Calculated properties

Br₂CTi₂ (R3̄m) was studied in r²SCAN+rVV10, where its volume equals 17.2 Å³/atom.
Within r2SCAN, Ga₃GeRh₄ (Im3̄m) is found to have a volume of 13.7 Å³/atom.
Al₂LaO₆Y (Pmn2₁) was studied in r2SCAN, where its volume equals 10.6 Å³/atom.
enargite AsCu₃S₄ was studied in r2SCAN, where its volume equals 18.1 Å³/atom. In the lab, AsCu3S4 (Pmn21) shows a volume of 18.37 Å³/atom (diffraction).
Within PBE, CsCl-type PtSc is found to have a volume of 18.0 Å³/atom. As measured, it has a volume of 17.48 Å³/atom (diffraction).
F₇LuZr (P4̄2₁m) was studied in r2SCAN, where its volume equals 15.1 Å³/atom.
Ac₂B₄Ir₅ (Fmmm) was studied in PBE, where its volume equals 15.2 Å³/atom.
Within r2SCAN, titania-II (Pbcn) is found to have a volume of 10.2 Å³/atom. When TiO2 (P42/mnm) is measured, the volume is 10.41 Å³/atom (diffraction).
H₆Li₂Pd (Fm3̄m) was studied in r²SCAN+rVV10, where its volume equals 8.1 Å³/atom.
Within r²SCAN+rVV10, LiZrGa2 (P4/mmm) is found to have a volume of 16.5 Å³/atom.
Cd₂F₆Pd (Cmce) was studied in r²SCAN+rVV10, where its volume equals 12.9 Å³/atom.
Within optB86b-vdW, GaAlPS (P-3m1) is found to have a volume of 21.2 Å³/atom.
Within r²SCAN+D4, NOPa (P4/nmm) is found to have a volume of 13.1 Å³/atom.
Within PBE, ThO (Fm-3m) is found to have a volume of 16.6 Å³/atom.
Within r2SCAN, LiO₄RbW (I4̄) is found to have a volume of 18.7 Å³/atom.
Within r2SCAN, S₃TaTl (Pnma) is found to have a volume of 23.8 Å³/atom. In the lab, S3TaTl (Pnma) shows a volume of 22.97 Å³/atom (diffraction).
cadmium(II) iodide (R3̄m) was studied in r²SCAN+rVV10, where its volume equals 35.9 Å³/atom. Experimentally, CdI2 (P3m1) has a volume of 35.47 Å³/atom (diffraction).
Within r2SCAN, chalcopyrite zinc silicon arsenide is found to have a volume of 21.5 Å³/atom.
LuO₈P₂Sc (I4̄m2) was studied in r2SCAN, where its volume equals 11.0 Å³/atom.
Within r2SCAN, Ga₂NiPt (Fm3̄m) is found to have a volume of 13.5 Å³/atom.
ClGdSe (Pmmn) was studied in r²SCAN+rVV10, where its volume equals 29.2 Å³/atom.
Within r²SCAN+rVV10, NiPdO4 (P2/m) is found to have a volume of 10.4 Å³/atom.
Within PBE, Ba2La7In3O3 (Cmmm) is found to have a volume of 27.8 Å³/atom.
Within r2SCAN, C₄MoTa₃ (Pm3̄m) is found to have a volume of 10.9 Å³/atom.
Rh₂Sn₃Y₃Zn (P6̄2m) was studied in r2SCAN, where its volume equals 21.5 Å³/atom.
Within r2SCAN, tetragonal zirconium oxysulfide is found to have a volume of 13.8 Å³/atom. In experiments on ZrOS (P213), the volume is 15.40 Å³/atom (diffraction).
I₄MgPb (P3̄m1) was studied in r²SCAN+rVV10, where its volume equals 38.0 Å³/atom.
ThCoGe (Pnma) was studied in r2SCAN, where its volume equals 19.2 Å³/atom.
Within r²SCAN+rVV10, AgSbTe2 (P4/mmm) is found to have a volume of 27.7 Å³/atom. Experimentally, it has a volume of 27.91 Å³/atom (293 K, diffraction).
Within r2SCAN, BiCaDy₄Pd₂ (I4/mcm) is found to have a volume of 26.0 Å³/atom.
Within r²SCAN+rVV10, Be₃O₄Ra (P1) is found to have a volume of 11.5 Å³/atom.
Within r²SCAN+rVV10, potassium tetrafluoropalladate(II) (C2/m) is found to have a volume of 16.6 Å³/atom.